Simulation summary

Formula; Symmetry; Case; observed; Functional; Remark; Calculated band gap [eV]
KCu₃S₂; R3̄m; -; KCu3S2 (C2/m): band gap 1.46 eV (powder, UV-vis absorption); optB88-vdW; doubtful: the gap is so narrow that the bands may be crossed or inverted; 0.06
Pb₅CdSn₂Se₈; Cm; -; -; HSE06; -; 0.80
ScPb₂TaO₆; I4/m; -; -; PBE0-1/3; -; 5.06
NaH₆PO₆; P2₁2₁2₁; at 2.5 GPa; -; DD-r2SCANH; -; 10.48
CsKNa2Mg4As4; I4mm; -; -; PBE0; -; 2.08
PuTe; Pm-3m; -; -; vdW-DF-cx+SOC; -; 0.00
TaSnSi6C4Ge4; Amm2; -; -; HSE06; -; 0.00
Ir₄HgAl₃; P4/mmm; -; -; PBEsol; -; 0.00
Cu₂In₂O₂SSe; P4mm; on the lattice of Cu2Bi2O2SSe; -; HSE06+D3(BJ); -; 0.00
ordered Ta₀.₅Nb₀.₅Pd₂; Cmmm; -; -; HSE06; -; 0.00
wurtzite zinc telluride; -; +1.5% biaxial strain in the (11-20) plane; ZnTe (P63mc): band gap 2.3 eV (nanostructure, micro-photoluminescence of single nanowires at room temperature); HSE06; -; 1.97
Hf₂RuAl₃; P6₃/mmc; +1.2% uniaxial strain along [11-20]; -; HSEsol; -; 0.00
CaIn₂SiO₆; Cc; at 8 GPa; -; HSE06; -; 3.95
Fe₃Co₃Ni₄; P3m1; -; -; HSE06; -; 0.00
LiMn2Rh3; P4/mmm; -; -; LDA; -; 0.00
La2Rh4FeBi3; P-4m2; -; -; HSE06; not the ground state; 0.00
Sr₃ZnBi₂O₉; P3̄m1; -; -; HLE17; -; 0.00
Cd6S2SeTe3; Cm; +1% biaxial strain in the (001) plane; -; HSEsol; -; 1.14
ordered CdSe₀.₇₅Te₀.₂₅; Cm; +2.4% biaxial strain in the (100) plane; -; r²SCAN; -; 0.86
La4YZr3Bi2Sb2; C2; -; -; HSE12s; -; 0.00
Cd2SnGeS6; R3; -; -; HSE12s; -; 1.34
chalcopyrite CuBSe₂; -; -; -; GW (G₀W₀@HSE06); -; 2.40
Cs₄Li₃AgTi₂Te₈; C2; +1% biaxial strain in the (001) plane; -; mBJ; -; 1.68
W₆AgSe₈; R3̄; -; -; OFR2; -; 0.00